Q: What does rev-vdW-DF2 give for a sheet of PbSnSe3?
A: The density of states N(E) averaged over approximately E_F ± 0.2 eV is 0.370 states/eV per atom.

Q: What does DFT (LDA) give for LiZnN [P-43m]?
A: The V/N is 10 A^3/atom.
Measurements on LiZnN (F-43m) find a volume of 9.67 Å³/atom (diffraction).

Task: estimate the PET-MAD-S 1.6 (machine-learned potential) result for CdTe (-1.5% uniaxial strain along [111]).
Answer: minimum optical phonon frequency ω_min at the Γ point (imaginary modes negative) 133.8 cm-1

Q: What does DFT-PBEsol give for hexagonal WO3 [P6/mmm] (+2% uniaxial strain along [1-100])?
A: The effective mass of electrons is 0.25 m0.
In the lab, unstrained WO3 (P21/c) shows an electron mass of 0.9 m_e (298 K, approximate value).